{"formula": "orthorhombic Cd₄BeSe₃Te₂", "sg": "Imm2", "xc": "DFT (r2SCAN)", "lowest q = 0 optical phonon frequency ν_opt (minus sign if imaginary) [1/cm]": 28.22}
{"formula": "Lu2BiAsO8", "sg": "C2", "case": "+2.4% biaxial strain in the (001) plane, other dimensions held", "xc": "hybrid DFT (HSE06)", "computed band gap Eg [eV]": 2.85}
{"formula": "cubic AlLaF₆", "sg": "Fm-3m", "xc": "DD-RSH-CAM", "computed band gap Eg [eV]": 14.08}
{"formula": "orthorhombic GaTi₃C", "sg": "Cmcm", "case": "-0.8% axial strain in the [001] direction", "xc": "hybrid DFT (HSE06)", "computed band gap Eg [eV]": 0.00}
{"formula": "tetragonal InB₃As₂Sb₂", "sg": "P-4m2", "case": "cell parameters taken from InB₃P₂Sb₂", "xc": "r2SCAN+SOC", "average DOS within approximately ±0.2 eV of the Fermi level [states/eV per atom]": 0.022}
{"formula": "orthorhombic Fe₃Mn₂", "sg": "Fmmm", "case": "pressurized to 12 GPa", "xc": "DFT (PBEsol)", "d_max from Mn to its first coordination shell [angstrom]": 2.387, "relative change in volume ΔV/V0 [%]": -4.402}
{"formula": "trigonal SrGeV₂O₈", "sg": "P-3", "xc": "DFT (PBEsol)", "remark": "doubtful", "mh* (harmonic average over directions) [m_0]": 2.340}
{"formula": "tetragonal CdAs₂", "sg": "I4₁22", "case": "-1.6% axial strain in the [001] direction", "xc": "PET-OMAD-S (machine-learned potential)", "mean atomic volume [Å^3/atom]": 24.7}
{"formula": "CdZn3Se3Te", "sg": "P3m1", "case": "+0.75% uniaxial strain along [11-20]", "xc": "DFT (r2SCAN)", "lattice parameter a [angstrom]": 4.135, "lattice parameter c [angstrom]": 13.79, "ρ_calc [g/cm3]": 5.443, "average nearest-neighbor distance [angstrom]": 2.514, "minimum first-shell distance around Cd [angstrom]": 2.629, "d_max from Cd to its first coordination shell [angstrom]": 2.743}
{"formula": "monoclinic ordered Cs₀.₅Rb₀.₅BiF₄", "sg": "C2", "xc": "DFT (r2SCAN)", "ΔEf [eV per atom]": -2.74}
{"formula": "ScGaO3", "sg": "C2/m", "xc": "DFT (PBEsol)", "remark": "without LO-TO splitting", "highest-frequency Γ mode without LO–TO splitting [1/cm]": 684}
{"formula": "rhombohedral ordered Cs₀.₅K₀.₅Ga₀.₅In₀.₅Cl₃", "sg": "R3", "xc": "hybrid DFT (HSE06)", "computed band gap Eg [eV]": 2.54}
{"formula": "scheelite-type MoBaO₄", "xc": "DFT (r2SCAN)", "Voigt–Reuss–Hill shear modulus [GPa]": 25.84, "E_Hill [GPa]": 68.33, "C11 [GPa]": 98.04, "C12 [GPa]": 57.18, "C13 [GPa]": 45.51}
{"formula": "orthorhombic CrNb₅", "sg": "Cmmm", "case": "pressurized to 20 GPa", "xc": "DFT (PBEsol)", "average DOS within approximately ±0.2 eV of the Fermi level [states/eV per atom]": 1.142}
{"formula": "cubic SrNaSb", "sg": "F-43m", "xc": "optB88-vdW", "mean atomic volume [Å^3/atom]": 36.5}
{"formula": "monoclinic Ga₂Mg₂CaN₄", "sg": "Cm", "xc": "DFT (PBEsol)", "static k value": 17.7}
{"formula": "Sr2AgAuPd2Si4", "sg": "C222", "xc": "r2SCAN+rVV10", "average DOS within approximately ±0.2 eV of the Fermi level [states/eV per atom]": 0.383}
{"formula": "BaPt4Cd", "sg": "F-43m", "case": "+2% biaxial strain in the (001) plane", "xc": "PET-MAD-S 1.6 (machine-learned potential)", "strain energy Es [meV atom⁻¹]": 7.203, "mean biaxial stress (tension positive) [GPa]": 2.719}
{"formula": "CaHgBr2", "sg": "R-3m", "xc": "PET-OMat-S (machine-learned potential)", "Voigt–Reuss–Hill shear modulus [GPa]": 2.78, "E_Hill [GPa]": 6.99, "C11 [GPa]": 20.38, "C12 [GPa]": 4.68, "C13 [GPa]": 1.16, "C33 [GPa]": 3.56}
{"formula": "WAgGa", "sg": "P4/nmm", "xc": "AM05", "average DOS within approximately ±0.2 eV of the Fermi level [states/eV per atom]": 0.300}
{"formula": "cubic Ag₄PdSc", "sg": "F-43m", "xc": "r2SCAN+SOC", "ΔEf [eV per atom]": -0.11}
{"formula": "MoPb2", "sg": "I4/mcm", "xc": "DFT (PBEsol)", "C33 [GPa]": 212.3, "C44 [GPa]": 63.33, "highest phonon frequency at q = 0 for the cell used in the calculation [1/cm]": 185.2, "Poisson's ratio νH in the Hill approximation": 0.249, "polycrystalline longitudinal elastic wave velocity vl [km/s]": 3.900, "polycrystalline transverse sound velocity [km/s]": 2.253}
{"formula": "tetragonal Ga₂Ba₃O₆", "sg": "I4/mmm", "xc": "DFT (PBEsol)", "ΔEf [eV per atom]": -2.43}
{"formula": "TaPt3", "sg": "Pm-3m", "xc": "DFT (r2SCAN)", "average DOS within approximately ±0.2 eV of the Fermi level [states/eV per atom]": 1.218, "mean magnitude of the group velocity on the Fermi surface [10⁵ m/s]": 2.633, "direction-averaged ωp [eV]": 4.345, "product of resistivity and electron mean free path, averaged over directions [10⁻¹⁶ Ω m²]": 8.345}
{"formula": "tetragonal HgNa₂SiS₄", "sg": "I-42m", "case": "-4.5% axial strain in the [110] direction", "xc": "hybrid DFT (HSE06)", "mean lateral strain ε_lat [%]": 1.030}
{"formula": "orthorhombic PtNb", "sg": "Amm2", "case": "-0.5% axial strain in the [001] direction", "xc": "DFT (PBEsol)", "average DOS within approximately ±0.2 eV of the Fermi level [states/eV per atom]": 1.085, "strain energy Es [meV atom⁻¹]": 0.110, "axial stress under uniaxial loading (tensile positive) [GPa]": -1.018}
{"formula": "rhombohedral Al₂Ga₅P₄As₃", "sg": "R3m", "xc": "DFT (PBEsol)", "bulk modulus K [GPa]": 78}
{"formula": "orthorhombic NbScO₄", "sg": "Pnc2", "experiment": "NbScO4 (monoclinic wolframite-type, P2/c): band gap = 4.8 eV (powder, UV-vis diffuse reflectance)", "xc": "hybrid DFT (HSE06)", "computed direct band gap [eV]": 4.927}
{"formula": "CaCuAl", "sg": "I4/mmm", "xc": "DFT (PBEsol)", "average DOS within approximately ±0.2 eV of the Fermi level [states/eV per atom]": 0.363, "Voigt–Reuss–Hill shear modulus [GPa]": 33.96, "E_Hill [GPa]": 83.79, "direction-averaged ωp [eV]": 4.176, "free-carrier plasma energy in the ab plane [eV]": 4.969, "c-axis Drude plasma frequency [eV]": 1.715}
{"formula": "Y4SbS3", "sg": "I4/mmm", "xc": "PET-MAD-S 1.6 (machine-learned potential)", "Voigt–Reuss–Hill shear modulus [GPa]": 43.93, "E_Hill [GPa]": 111.8, "C11 [GPa]": 198.1, "C12 [GPa]": 18.63, "C13 [GPa]": 23.81, "C33 [GPa]": 210.5}
{"formula": "trigonal In₂YbSb₂", "sg": "P-3m1", "case": "cell parameters taken from YbCd₂Sb₂", "xc": "DFT (r2SCAN)", "average nearest-neighbor distance [angstrom]": 2.989, "mean In-site bond distance (CN = 7) [angstrom]": 3.158}
{"formula": "B8 BaO", "case": "+1.2% axial strain in the [1-100] direction", "experiment": "unstrained BaO (Fm-3m): static permittivity = 32.8", "xc": "DFT (PBEsol)", "static k value": 26.9}